Calculated properties

formula, space group, case, theory, remark, top zone-centre optical mode [cm^-1], measured
molybdenum(IV) selenide, -, "two-dimensional crystal, +3% equibiaxial in-plane strain", DFT-PBE, without LO-TO splitting, 333, -
CdI2-type platinum(IV) selenide, -, +0.8% (0001) biaxial strain, optB88-vdW, doubtful: it relaxed to a cell whose proportions differ from the given one's by over 8%; without LO-TO splitting, 214, -
ScGa3N4, Pm-3m, +1% biaxial strain in the (110) plane, DFT-PBEsol, without LO-TO splitting, 574, -
ZrWC2, P4/mmm, -, DFT (LDA), without LO-TO splitting, 716, -
hcp metallic silver, "P63/mmc, no. 194", -, DFT-PBEsol, without LO-TO splitting, 178, -
TaMo, "Cmmm, no. 65", -, DFT-PBE, without LO-TO splitting, 215, -
ScTlSe2, R-3m, -2.4% uniaxial strain along [0001], DFT (r2SCAN), without LO-TO splitting, 264, -
titanium orthosilicate, "Cmmm, no. 65", -, PET-MAD-S 1.6 (machine-learned potential), without LO-TO splitting, 867, -
SiNbAlC, "P-3m1, no. 164", -, PET-OMat-S (machine-learned potential), without LO-TO splitting, 647, -
ordered W0.25Mo0.75S2, "Cm, no. 8", "ε_[001] = +0.5%, uniaxial", PBE+D3(BJ), without LO-TO splitting, 467, -
wurtzite gallium monoarsenide, -, -, MACE-MPA-0 (machine-learned potential), without LO-TO splitting, 245, "GaAs (P63mc): highest zone-centre phonon = 267 cm⁻¹ (nanostructure, Raman scattering at room temperature)"
CdGeO3, R-3c, -, DFT-PBEsol, without LO-TO splitting, 721, -
AuPd2Ge, "Fm-3m, no. 225", -, PET-OMat-S (machine-learned potential), without LO-TO splitting, 149, -
TiW, Cmme, -, DFT-PBE, without LO-TO splitting, 207, -
LaRh2InSn, "I4mm, no. 107", -, MACE-MPA-0 (machine-learned potential), without LO-TO splitting, 202, -
In2PSb, P-4m2, on the lattice of In2AsSb, PET-MAD-S 1.6 (machine-learned potential), without LO-TO splitting, 280, -